Computed values

* Fe3Al (Fm-3m): HISS calculated Eg 0.00 eV [experiment: band gap 0 eV (metallic, no gap)]
* MgZnSn2P4O16 (C2/m): DD-PBE0 calculated Eg 6.26 eV
* Cu2CdGeSe4 (Aem2): HSE06 calculated Eg 0.67 eV [experiment: Cu2CdGeSe4 (I-42m): band gap 1.14 eV (powder, external quantum efficiency edge)]
* MgTi3Fe4 (R-3m): vdW-DF-C09 calculated Eg 0.00 eV
* Y2WMoSi2C (Cm), +2% uniaxial strain along [001]: HSE06 calculated Eg 0.00 eV
* SbAlF6 (R-3): evGW0@r²SCAN calculated Eg 7.99 eV
* Cs3TaSe4 (I-42m): r²SCAN calculated Eg 2.60 eV
* NaIn3P2Te2 (P-4m2), on the lattice of AgIn3P2Te2: CAM-B3LYP calculated Eg 4.26 eV
* tetragonal PbTiO3 (P4mm), +0.75% shear strain between [110] and [001]: HSE06 (remark: doubtful: the differences between the cells may be largely numerical noise or rounding) calculated Eg 3.21 eV
* InAl2P2As (P3m1): B3PW91 calculated Eg 1.95 eV
* B20 CoGe, -3.6% biaxial strain in the (001) plane: HSE06 calculated Eg 0.00 eV [experiment: unstrained CoGe (P213): band gap 0 eV (metallic, no gap)]
* WB4 (Immm), +3.38% shear strain between [100] and [010]: HISS+SOC calculated Eg 0.00 eV
* SrCuSeF (P4/nmm), on the lattice of SrCuSF: evGW@r²SCAN calculated Eg 3.31 eV [experiment: SrCuSeF (P4/nmm): optical gap 2.8 eV (at an unstated temperature, by optical transmission, on a film)]
* ZnIn3AsTe4 (P1): HSE06 calculated Eg 1.38 eV
* ScBiO3 (Cc), +0.75% uniaxial strain along [001]: HSE06 calculated Eg 3.80 eV
* Cd5HgS3Se3 (P3m1): HSE06@PBE calculated Eg 1.18 eV
* Sr2TiBiSe6 (R-3): N12-SX calculated Eg 0.00 eV
* CTe2 (Pbcn), +1.2% biaxial strain in the (001) plane: HSE06+D3 calculated Eg 1.70 eV
* Pb5Zn2Se2Te5 (R3m), on the lattice of Pb5Cd2Se2Te5: BEEF-vdW calculated Eg 0.16 eV
* C15 ZrCo2 (Fd-3m), +0.5% biaxial strain in the (001) plane: r²SCAN-L calculated Eg 0.00 eV
* FeIrPtGa (F-43m): TM calculated Eg 0.00 eV
* C5OsSe5 (C2/c): HSE06 calculated Eg 1.71 eV
* Fe4Co (C2/m): LDA calculated Eg 0.00 eV
* Pb4ZnSeTe4 (I4/mmm): HSE06 calculated Eg 0.94 eV